DFT results

Calculations on zincblende AlP ([001] axis strained uniaxially by +1.5%) with LAK yield an average volume per atom of 20.9 Å³/atom.

Calculations on Ni2Ga3 in P-3m1 with PBE yield an average volume per atom of 14.2 Å³/atom. In experiments on it, the volume is 13.89 Å³/atom (diffraction).

With rVV10, we obtain for TiPtS2Se2 in P2/m an average volume per atom of 21.4 Å³/atom.

With BLYP, we obtain for Na2SeO in P-6m2 (at 2.5 GPa) an average volume per atom of 18.9 Å³/atom.

With PBEsol, we obtain for CrNbW2N4 in P3m1 an average volume per atom of 9.7 Å³/atom.

With PBE, we obtain for In2AsSb in R-3m (+1% biaxial strain in the (10-10) plane) an average volume per atom of 26.7 Å³/atom.

With PET-OMAD-S (machine-learned potential), we obtain for WTi3 in R-3m an average volume per atom of 15.9 Å³/atom.

With PBE, we obtain for PbAu4SiP4 in Amm2 an average volume per atom of 20.8 Å³/atom.

With PBEsol, we obtain for Ga6InAs7 in R3m (-1.6% isotropic strain within the (11-20) plane) an average volume per atom of 22.9 Å³/atom.

Calculations on SbBr3 in C2/m with r2SCAN+rVV10 yield an average volume per atom of 33.6 Å³/atom. Experiment gives SbBr3 (P212121) a volume of 34.39 Å³/atom (diffraction).

Calculations on OsCoSb4 in P2/m (-1% biaxial strain in the (001) plane) with SevenNet-l3i5 (machine-learned potential) yield an average volume per atom of 20.9 Å³/atom.

With PBE, we obtain for ordered CsGeCl1.5I1.5 in P-4m2 an average volume per atom of 37.7 Å³/atom.

Calculations on ordered Ge0.5Si0.5CrS3 in R3 with r2SCAN+rVV10 (remark: not the ground state) yield an average volume per atom of 19.2 Å³/atom.

Calculations on Zn8S7Se in P3m1 with LDA yield an average volume per atom of 18.8 Å³/atom.

With PBE, we obtain for InBSH4 in F-43m an average volume per atom of 10.4 Å³/atom.

With PBEsol, we obtain for CaBa2As2 in Cmc21 (+3.6% isotropic strain within the (001) plane) an average volume per atom of 35.6 Å³/atom.

With PBEsol, we obtain for rock-salt SnSe in Fm-3m an average volume per atom of 26.3 Å³/atom. In the lab, SnSe (Fm-3m) shows a volume of 27.27 Å³/atom (diffraction).

Calculations on Fe in Fm-3m (-0.8% isotropic strain within the (001) plane) with PBEsol (remark: doubtful) yield an average volume per atom of 9.8 Å³/atom. When unstrained Fe (Im-3m) is measured, the volume is 11.77 Å³/atom (300 K, diffraction).

Calculations on ScSn3Si4 in Pm-3m (-1.5% biaxial strain in the (001) plane) with GFN1-xTB (tight binding) yield an average volume per atom of 17.3 Å³/atom.

Calculations on Al6N5Sb in P3m1 with PBEsol yield an average volume per atom of 12.8 Å³/atom.

Calculations on In2Ga5AlN8 in Cm (+3% biaxial strain in the (100) plane) with PBEsol yield an average volume per atom of 12.7 Å³/atom.

Calculations on MgCr4O8 in F-43m (+1% biaxial strain in the (001) plane) with PET-OMat-S (machine-learned potential) yield an average volume per atom of 11.6 Å³/atom.

Calculations on Cd3SnSe2Te2 in C2/m (-1% isotropic strain within the (001) plane) with PET-OMAD-S (machine-learned potential) yield an average volume per atom of 25.2 Å³/atom.

With PBEsol, we obtain for AlPdLi2 in F-43m an average volume per atom of 13.7 Å³/atom. In the lab, it shows a volume of 13.72 Å³/atom (diffraction).